{"compound": "Cd4Te3Se", "space_group": "P-43m", "system": "+0.8% biaxial strain in the (001) plane", "method": "r2SCAN", "volume [Å³ per atom]": 33.8}
{"compound": "strontium tantalum oxide (SrTa4O11)", "space_group": "P6_322", "system": "under 4 GPa pressure", "method": "r2SCAN", "volume [Å³ per atom]": 12.9, "experimental value": "SrTa4O11 (P6322) at ambient pressure: volume 13.05 Å³/atom (295 K, diffraction)"}
{"compound": "intermetallic Ir2AgRu4", "space_group": "Imm2", "method": "r2SCAN", "volume [Å³ per atom]": 14.3}
{"compound": "Mn2Co4SiGe", "space_group": "P4/mmm", "method": "MACE-MPA-0 (machine-learned potential)", "volume [Å³ per atom]": 11.4}
{"compound": "LiNa2F4", "space_group": "Fd-3m", "method": "PBEsol", "volume [Å³ per atom]": 13.1}
{"compound": "LaSc2ZnN", "space_group": "P4/mmm", "method": "mBEEF", "volume [Å³ per atom]": 20.2}
{"compound": "intermetallic CrRu2Rh6", "space_group": "C2/m", "system": "+1.2% (001) biaxial strain", "method": "HSEsol", "volume [Å³ per atom]": 13.1}
{"compound": "L21 TiRu2Si", "method": "optB88-vdW", "volume [Å³ per atom]": 13.6}
{"compound": "intermetallic PtPd2Mg", "space_group": "P4/mmm", "method": "PBEsol", "volume [Å³ per atom]": 14.9}
{"compound": "Al4BAs3Sb2", "space_group": "Cm", "method": "PBEsol", "volume [Å³ per atom]": 23.1}
{"compound": "Cd4SSeTe2", "space_group": "C2/m", "method": "PET-OMat-S (machine-learned potential)", "volume [Å³ per atom]": 25.5}
{"compound": "intermetallic Zr3Nb3Ir2", "space_group": "Pmm2", "method": "PET-MAD-S 1.6 (machine-learned potential)", "volume [Å³ per atom]": 18.3}
{"compound": "intermetallic FePtCuNi2", "space_group": "Pm", "system": "ordered Pm structure with 47% unlike-atom pairs", "method": "EAM (force field)", "volume [Å³ per atom]": 11.9}
{"compound": "C16H10ZnN4S4", "space_group": "C2", "system": "+1% (010) biaxial strain", "method": "MACE-MPA-0+D3(BJ) (machine-learned potential)", "volume [Å³ per atom]": 12.5}
{"compound": "intermetallic WPd6Ga", "space_group": "P4/mmm", "method": "r2SCAN", "volume [Å³ per atom]": 14.8}
{"compound": "lanthanum lutetium iridium selenide (LaLu5IrSe2)", "space_group": "Amm2", "method": "MACE-MPA-0 (machine-learned potential)", "volume [Å³ per atom]": 24.8}